α-MoCl3 (C2/m): theory against experiment

Formation energy. Calculations give -1.212 eV/atom with r2SCAN, -1.142 eV/atom with HSE06+D3, -1.253 eV/atom with r2SCAN+D4, -1.308 eV/atom with r2SCAN+U+rVV10 and -1.265 eV/atom with r2SCAN+rVV10. In the lab it is -403.3 kJ/mol, or -1.045 eV/atom (formation enthalpy, α, 298.15 K).

Volume. Calculations give 24.37 Å³/atom with r2SCAN+U+rVV10, 22.92 Å³/atom with HSE06+D3, 22.72 Å³/atom with rVV10, 24.91 Å³/atom with r2SCAN, 24.42 Å³/atom with BEEF-vdW, 22.72 Å³/atom with r2SCAN+rVV10, 23.15 Å³/atom with r2SCAN+D4 and 22.09 Å³/atom with rev-vdW-DF2. In the lab it is 22.22 Å³/atom (diffraction).

Density. Calculations give 3.7 g/cm³ with r2SCAN+rVV10, 3.66 g/cm³ with HSE06+D3, 3.45 g/cm³ with r2SCAN+U+rVV10, 3.801 g/cm³ with rev-vdW-DF2, 3.37 g/cm³ with r2SCAN, 3.63 g/cm³ with r2SCAN+D4 and 3.695 g/cm³ with rVV10. Experiment gives 3.74 g/cm³ (α).